Formula & Symmetry & Case & Functional & Remark & Result & measured \\
\hline
AuIn3As2Te2 & P-4m2 & - & BEEF-vdW & - & lowest zone-center optical phonon frequency (negative if imaginary) 11.41 cm-1 & - \\
Zn$_{3}$CdS$_{3}$Se & R3m, no. 160 & under +3% shear between [0001] and [11$\bar{2}$0] & Stillinger-Weber (force field) & - & E(ε) − E(0) 1.957 meV atom⁻¹; shearing stress (τ) 0.958 GPa & - \\
ZnLiRbF$_{6}$ & P312, no. 149 & - & vdW-DF-C09 & - & lowest zone-center optical phonon frequency (negative if imaginary) 22.61 cm-1 & - \\
Ba2ScO3F & P4/nmm & - & DFT-PBEsol & - & elastic constant C$_{13}$ 61.29 GPa; elastic constant C$_{33}$ 135.9 GPa; elastic constant C$_{44}$ 33.37 GPa; VRH Poisson's ratio 0.299; longitudinal sound velocity v$_{l}$ (polycrystalline) 5.173 km/s; S-wave velocity of the polycrystalline material 2.770 km/s & - \\
VSe & P63/mmc & -2.4% biaxial strain in the (0001) plane & DFT-HSE06 & not the ground state & magnetization M 1.50 Bohr magnetons per atom & - \\
Sc$_{4}$S$_{3}$O$_{3}$ & C2, no. 5 & in the Ti$_{4}$S$_{3}$O$_{3}$ lattice & PET-OMat-S (machine-learned potential) & without LO-TO splitting & highest optical phonon frequency at Γ 708 cm-1 & - \\
RhAsSe & P2$_{1}$3, no. 198 & - & DFT-r2SCAN & - & cell volume per atom 17.7 A^3/atom & - \\
AgScBaSe$_{3}$ & Cmcm, no. 63 & - & DFT-HSE06 & - & lowest zone-center optical phonon frequency (negative if imaginary) 44.21 cm-1 & - \\
LuCu2In & Fm-3m & on the lattice of LuAu2In & DFT-PBEsol & - & density of electronic states g(E) within roughly 0.2 eV on either side of the Fermi level 0.406 states/eV per atom; ⟨v$_{F}$⟩ 7.127 10⁵ m/s; unscreened plasma energy averaged over polarisation directions 5.221 eV; orientationally averaged ρλ figure of merit 13.97 10⁻¹⁶ Ω m² & - \\
InSb$_{3}$SSe$_{5}$ & Cm, no. 8 & - & optB88-vdW & doubtful: it includes the strain energy of another functional's geometry & E$_{form}$ -0.32 eV atom⁻¹ & - \\
ZrSc2Fe3Pt6 & C2/m & - & PBEsol+DMFT & - & theoretical E$_{g}$ 0.00 eV & - \\
PbSn3Se2S2 & Cmmm & - & DFT-r2SCAN & doubtful: the cell and its end members may not have kept one structure & ΔH$_{mix}$ relative to PbSn$_{3}$Se$_{4}$ (Cmmm) and PbSn$_{3}$S$_{4}$ (Cmmm) 16.82 meV atom⁻¹ & - \\
Mg5CdSe6 & Cm & - & optB88-vdW & doubtful: it includes the strain energy of another functional's geometry & E$_{form}$ -1.23 eV atom⁻¹ & - \\
Ti3CN2 & Cm & - & DFT-r2SCAN & - & E$_{form}$ -1.16 eV atom⁻¹ & - \\
PbCd3Se3Te & Pmm2 & +3% biaxial strain in the (010) plane & DFT-PBEsol & without LO-TO splitting & highest optical phonon frequency at Γ 172 cm-1 & - \\
Ir$_{2}$Nb & I4/mmm, no. 139 & - & HSEsol & - & cell volume per atom 15.2 A^3/atom & - \\
AlY$_{2}$N$_{3}$ & Immm, no. 71 & (010) in-plane biaxial strain of +2.4% & r2SCAN+D3(BJ)-ATM & - & lowest zone-center optical phonon frequency (negative if imaginary) -278.2 cm-1; relative permittivity ε$_{r}$ (electronic contribution, averaged over directions) 7.674; directionally averaged long-wavelength refractive index 2.770 & - \\
Al5P2AsSb2 & R3m & - & DFT-PBEsol & - & θ$_{D}$ from elastic constants 364.9 K & - \\
TaPtCuAl & F-43m & - & MACE-MPA-0 (machine-learned potential) & - & lowest zone-center optical phonon frequency (negative if imaginary) 88.49 cm-1 & - \\
Heusler Fe$_{2}$MnSi & - & under biaxial strain of +1.6% in the (110) plane, other dimensions fixed & DFT-r2SCAN & - & magnetization M 1.38 Bohr magnetons per atom & unstrained Fe2MnSi (Fm-3m): saturation moment per atom = 0.575 μB (saturation magnetization) \\
Ga2SSe2 & Imm2 & - & PET-OMAD-S (machine-learned potential) & - & E$_{form}$ -0.60 eV atom⁻¹ & - \\
In$_{2}$B$_{3}$P$_{5}$ & Imm2, no. 44 & - & DFT-PBEsol & - & E$_{form}$ -0.07 eV atom⁻¹ & - \\
Rb2SnCl6 & R-3 & - & DFT-HSE06 & - & theoretical E$_{g}$ 4.11 eV & Rb2SnCl6 (Fm-3m): optical gap = 4.42 eV (powder, diffuse reflectance) \\
NbCo2Al3 & P4/mmm & - & OFR2 & - & density of electronic states g(E) within roughly 0.4 eV on either side of the Fermi level 0.520 states/eV per atom & - \\